Simulation summary

1. Ti2Ni3Pd3 (C222): EAM (force field) bulk elastic modulus 133 GPa
2. Sc₂SbTe (R3̄m, #166): SCAN+rVV10 formation energy per atom -1.17 eV per atom
3. NbRhCu₄ (F4̄3m, #216), at 9 gigapascals: r2SCAN-L average DOS within approximately ±0.2 eV of the Fermi level 0.310 states/eV per atom
4. TaAg₂Cu₃ (P4mm, #99), at 8 gigapascals: EAM (force field) (remark: doubtful: it relaxed to a cell whose proportions differ from the given one's by over 8%; without LO-TO splitting) maximum zone-center phonon frequency (no LO-TO splitting) 249 cm-1
5. InGeSbI₆ (P312, #149): SevenNet-0 (machine-learned potential) (remark: without LO-TO splitting) maximum zone-center phonon frequency (no LO-TO splitting) 129 cm-1
6. Cu2GeS2Te (Imm2), +2% uniaxial strain along [010]: r²SCAN lowest zone-center optical phonon frequency (negative if imaginary) 66.11 cm-1
7. SnGeSi2O8 (C2/m): GGA-PBEsol bulk elastic modulus 251 GPa
8. GaSb₃As₄ (P3̄m1, #164): MS-B86bl formation energy per atom 0.08 eV per atom
9. Hg₂Zn₃S₃Se₂ (R3m, #160): vdW-DF3-opt2 formation energy per atom -0.50 eV per atom
10. FePtNi₂N (P4/mmm, #123): HSE (remark: not the ground state) theoretical bandgap 0.00 eV
11. CdIn₂SnO₆ (R3̄, #148): GGA-PBEsol atomic volume 13.4 A^3/atom
12. wurtzite BeO (P63mc), +2% biaxial strain in the (10-10) plane: PET-OMAD-S+D3(BJ) (machine-learned potential) atomic volume 7.0 A^3/atom [experiment: unstrained BeO (P63mc): volume 6.90 Å³/atom (diffraction)]
13. CdAl₄Sb₄Te (R3m, #160): LAK (remark: doubtful) me* 0.19 m_e
14. SnH (R3̄m, #166): r2SCAN+D3(BJ) atomic volume 19.6 A^3/atom
15. ZrTiNi₄Si₄ (Cmmm, #65): HSE polycrystalline longitudinal sound velocity 6.846 km/s, shear sound speed (polycrystalline) 3.583 km/s, Debye temperature (elastic) 506.0 K
16. RuPd₃ (Pm3̄m, #221): DFT-LDA stiffness matrix element C44 141.8 GPa, Voigt-Reuss-Hill Poisson ratio ν_VRH 0.324, polycrystalline longitudinal sound velocity 5.631 km/s, shear sound speed (polycrystalline) 2.876 km/s, Debye temperature (elastic) 399.1 K